Q: What does DFT-r2SCAN give for TaGe (Pnma)?
A: The volume is 17 Å^3/atom.

Task: estimate the DFT (LDA) result for BSeF (Amm2).
Answer: volume 18 Å^3/atom

Task: estimate the DFT-PBEsol result for Mg4RhAg (P4/mmm).
Answer: volume 18 Å^3/atom

Task: estimate the TM result for Ti2IrCu5 (C222).
Answer: volume 13 Å^3/atom

Task: estimate the rMS-RPBEl result for BiAlO3 (R-3c).
Answer: volume 11 Å^3/atom

Q: What does DFT-r2SCAN give for GaB2Sb3 (Imm2)?
A: The volume is 21 Å^3/atom.

Task: estimate the DFT (LDA) result for FeSi2 (Fm-3m) ((111) plane strained biaxially by -1%).
Answer: volume 12 Å^3/atom
As measured, unstrained FeSi2 (P4/mmm) has a volume of 12.88 Å³/atom (diffraction).

Task: estimate the PET-MAD-S 1.6 (machine-learned potential) result for LaNi2P2 (I4/mmm) (remark: doubtful: it relaxed to a cell whose proportions differ from the given one's by over 8%).
Answer: volume 16 Å^3/atom
Experiment gives it a volume of 15.47 Å³/atom (diffraction).

Q: What does DFT-HSE06 give for CsBiS2 (R3m)?
A: The volume is 31 Å^3/atom.

Task: estimate the DFT-r2SCAN result for Mg3Pt6Co2Ni (C2/m).
Answer: volume 14 Å^3/atom

Q: What does r2SCAN+rVV10 give for MoP2 (Cmc21) (+1% biaxial strain in the (100) plane)?
A: The volume is 15 Å^3/atom.

Task: estimate the LAK result for OsAl2 (I4/mmm).
Answer: volume 14 Å^3/atom

Task: estimate the PBEsol+D3(BJ) result for NaInS2 (R-3m).
Answer: volume 20 Å^3/atom
Experiment gives it a volume of 20.76 Å³/atom (diffraction).

Q: What does DFT-HSE06 give for Co4PtNi (P6/mmm) (under an applied pressure of 12 GPa)?
A: The volume is 11 Å^3/atom.

Q: What does DFT-PBEsol give for Rh2Ni2Mg3In (Fmmm)?
A: The volume is 14 Å^3/atom.

Q: What does SCAN+rVV10 give for NbP2 (C2/m) ((001) plane strained biaxially by +0.5%)?
A: The volume is 16 Å^3/atom.

Task: estimate the HISS result for AuGaSTe (I212121).
Answer: volume 25 Å^3/atom

Q: What does DFT (LDA) give for CaCdZnTe2Se (C2)?
A: The volume is 31 Å^3/atom.

Q: What does BEEF-vdW give for Zn4SSe2Te (I-42m) (-1% axial strain in the [001] direction)?
A: The volume is 24 Å^3/atom.

Task: estimate the PET-OMat-S (machine-learned potential) result for ScPt6Al (P4/mmm).
Answer: volume 16 Å^3/atom

Task: estimate the DFT-PBEsol result for CuNbO3 (C2/m) ((001) plane strained biaxially by +2%).
Answer: volume 14 Å^3/atom
Measurements on unstrained CuNbO3 (C2/m) find a volume of 13.54 Å³/atom (diffraction).

Task: estimate the MEAM (force field) result for Rh (P63/mmc).
Answer: volume 14 Å^3/atom
Experimentally, Rh (Fm-3m) has a volume of 13.75 Å³/atom (diffraction).

Q: What does AM05 give for Ti3CuAl2 (P3m1)?
A: The volume is 16 Å^3/atom.

Task: estimate the PET-MAD-S 1.6 (machine-learned potential) result for SiS2 (Pnnm).
Answer: volume 17 Å^3/atom
Experiment gives SiS2 (I-42d) a volume of 21.34 Å³/atom (diffraction).